We ran DFT-r2SCAN on NbN (space group Fm3̄m) and found that its volume per atom is 11 Å³ per atom. Measurements on NbN (Fm-3m) find a volume of 10.50 Å³/atom (diffraction).

When Hg2STe (space group P3m1) is calculated with DFT-r2SCAN, the volume per atom is 31 Å³ per atom.

We ran DFT-PBE on Zr₃HfO₈ (space group Amm2) (external pressure of 5 GPa) and found that its calculated E_g (direct) is 4.228 eV.

When a two-dimensional (2D) nanosheet of Ge₄S₃Se is calculated with DFT (LDA), the ionization energy is 4.8 eV.

We ran DFT-HSE06 on Bi₂Sb₂S₃Te₃ (space group R3m) (biaxially strained by +1% in the (001) plane) and found that its calculated E_g (direct) is 0.536 eV.

When MoWTa (space group Fmm2) (+3% [100] uniaxial strain) is calculated with EAM (force field), the strain-induced change in total energy is 11.47 meV per atom and the longitudinal stress in uniaxial tension (+) or compression (−) is 7.235 GPa.

We ran DFT-r2SCAN on Na₃PS₂Se₂ (space group Fmm2) and found that its lowest optical-branch frequency at the BZ center (negative for an imaginary mode) is 71.31 1/cm.

When InNO₄ (space group P3₂21) is calculated with DFT-PBE, the volumetric mass density is 5.112 g/cm3, the average nearest-neighbour interatomic distance is 1.521 Å, the lattice parameter a is 4.435 Å, the c-axis lattice parameter is 11.03 Å and the mean In-site bond distance (CN = 4) is 2.223 Å.

When TaFeS₄ (space group Cmmm) (biaxially strained by +0.5% in the (001) plane) is calculated with DFT-PBE, the lattice parameter a is 7.908 Å, the unit-cell edge length b is 8.205 Å, the c-axis lattice parameter is 3.407 Å, the volumetric mass density is 5.484 g/cm3, the average nearest-neighbour interatomic distance is 2.320 Å and the distance from sulfur to the closest atom in its first coordination shell is 2.245 Å.

When InBNAs (space group P3m1) (in the GaBNAs lattice) is calculated with r²SCAN+rVV10 (remark: doubtful), the D(E) averaged from about 0.2 eV below to about 0.2 eV above E_F is 0.290 states/eV per atom and the Fermi velocity averaged over the Fermi surface is 8.498 10⁵ m/s.

We ran PET-OMAD-S (machine-learned potential) on Mg3Hg3S5Se (space group P3m1) and found that its volume per atom is 19 Å³ per atom.

We ran WC on WSnO₅ (space group Cm) (remark: doubtful: it includes the strain energy of another functional's geometry) and found that its formation energy from the elements is -1.8 eV atom⁻¹.